Task: estimate the DFT (PBEsol) result for MnGe (manganese monogermanide) (P2₁3).
Answer: a-axis length 4.683 Å, D_calc 8.249 g/cm^3 and avg. NN distance rNN 2.387 Å
In experiments on it, a = 4.797 Å (cubic B20 (FeSi type), single crystal X-ray diffraction).

Q: What does PET-MAD-S 1.6 (machine-learned potential) give for Al₃As₂Sb (P2/m)?
A: The bulk modulus K is 77 GPa.